Computed values

Ba2CaMoO6 (space group #225)
functional: PET-OMAD-S (machine-learned potential)
volume: 14.5 Å³ per atom
experimental value: volume 14.71 Å³/atom (diffraction)